{"compound": "PbSTe", "space_group": "P63mc", "system": "on the lattice of SnSTe", "method": "rev-vdW-DF2", "near-Fermi-level density of states (DOS, window half-width ≈ 0.2 eV) [states/eV per atom]": 0.880}
{"compound": "GaSb3STe5", "space_group": "R3m", "system": "at 2 GPa", "method": "r2SCAN+rVV10", "theoretical band gap [eV]": 0.00}
{"compound": "Ba₃PbTa₂O₉", "space_group": "P3̄m1", "method": "MACE-MPA-0 (machine-learned potential)", "frequency of the lowest Γ-point optical mode (negative values denote imaginary frequencies) [1/cm]": -101.1}
{"compound": "NiAs-type niobium monosulfide", "system": "+3% biaxial strain in the (10-10) plane", "method": "LAK", "average volume per atom [Å³/atom]": 16.9, "experiment": "unstrained NbS (P63/mmc): volume = 15.42 Å³/atom (diffraction)"}
{"compound": "Ti₂Rh₂Co₃Ni", "space_group": "Fmmm", "method": "mBEEF", "theoretical band gap [eV]": 0.00}
{"compound": "Hg2SSe", "space_group": "P3m1", "method": "vdW-DF2", "total-energy difference E − E_I4̄2d [meV/atom]": 8.35}
{"compound": "Mg₆AlGa", "space_group": "P4/mmm", "system": "on the lattice of Mg6AlSn", "method": "HSE12", "near-Fermi-level density of states (DOS, window half-width ≈ 0.2 eV) [states/eV per atom]": 0.338}
{"compound": "VMnRu2", "space_group": "P4/mmm", "method": "DFT (r2SCAN)", "frequency of the lowest Γ-point optical mode (negative values denote imaginary frequencies) [1/cm]": 129.5}
{"compound": "Cs₂RbAsF₆", "space_group": "Fm3̄m", "system": "-0.8% uniaxial strain along [110]", "method": "hybrid DFT (HSE06)", "theoretical band gap [eV]": 5.74}
{"compound": "MgYIr₄", "space_group": "F4̄3m", "method": "rVV10", "ΔEf [eV/atom]": -0.54}
{"compound": "HfZrS₂Te₂", "space_group": "Cm", "system": "+1% biaxial strain in the (100) plane", "method": "r2SCAN+D3(BJ)", "average volume per atom [Å³/atom]": 27.5}
{"compound": "Cd₂HgZnTe₄", "space_group": "P3m1", "method": "DFT (r2SCAN)", "mass per unit volume [g/cm3]": 6.186, "average nearest-neighbour interatomic distance [Å]": 2.768, "length of lattice vector a [Å]": 4.552, "lattice parameter c [Å]": 14.98, "mean distance between the tellurium site and the 4 closest atoms [Å]": 2.796}
{"compound": "Sr₂CaTe₃", "space_group": "P3̄m1", "method": "WC", "direction-averaged hole mass mh (harmonic mean) [m_0]": 0.331}
{"compound": "BaTiAs₂S₈", "space_group": "P3̄", "method": "DFT (r2SCAN)", "direction-averaged hole mass mh (harmonic mean) [m_0]": 1.100}
{"compound": "CuAlSnTe4", "space_group": "I-4", "method": "DFT (r2SCAN)", "theoretical band gap [eV]": 0.42}
{"compound": "SrPtO3", "space_group": "P63mc", "method": "hybrid DFT (HSE06)", "ΔEf [eV/atom]": -1.51}